Calculated properties

Y2Cu2Se (space group #187); DFT-PBEsol; average volume per atom 20.8 Å³/atom
CaOF (space group C2/m); PBEsol+D3(BJ)-ATM; average volume per atom 12.6 Å³/atom
BaBi2 (space group #63); BEEF-vdW; average volume per atom 38.8 Å³/atom
TaSn2 (space group #70); DFT (LDA); average volume per atom 21.6 Å³/atom [measured: volume = 22.04 Å³/atom (diffraction)]
BaScAgTe3 (space group #63); DFT-PBEsol; average volume per atom 29.3 Å³/atom
Rh7Al (space group Fm-3m); WC; average volume per atom 13.7 Å³/atom
La2OsRhSi4 (space group #38); PET-OMAD-S (machine-learned potential); average volume per atom 18.5 Å³/atom
Ba2CoLiN (space group #123); DFT (r2SCAN); average volume per atom 24.3 Å³/atom